First-principles data

- KIrBr2F4 (C2/c): r2SCAN V/N 21 Å³/atom
- tetragonal double perovskite CdO6Sr2W (I4/m): PBE0 V/N 14 Å³/atom
- AuCl2Tl (Pa-3), spin polarization neglected: r2SCAN V/N 31 Å³/atom
- BRh3Ti (Pm-3m): r2SCAN V/N 13 Å³/atom
- spinel Cl4Li2Mn: r²SCAN+U V/N 21 Å³/atom
- BaCd2Eu (Fm-3m): PBE V/N 35 Å³/atom
- silicon(IV) oxide (I4/mmm): r2SCAN V/N 21 Å³/atom; vs lab value: SiO2 (P3121): volume 12.58 Å³/atom (diffraction)
- AgScSe2 (C2): r²SCAN+rVV10 V/N 22 Å³/atom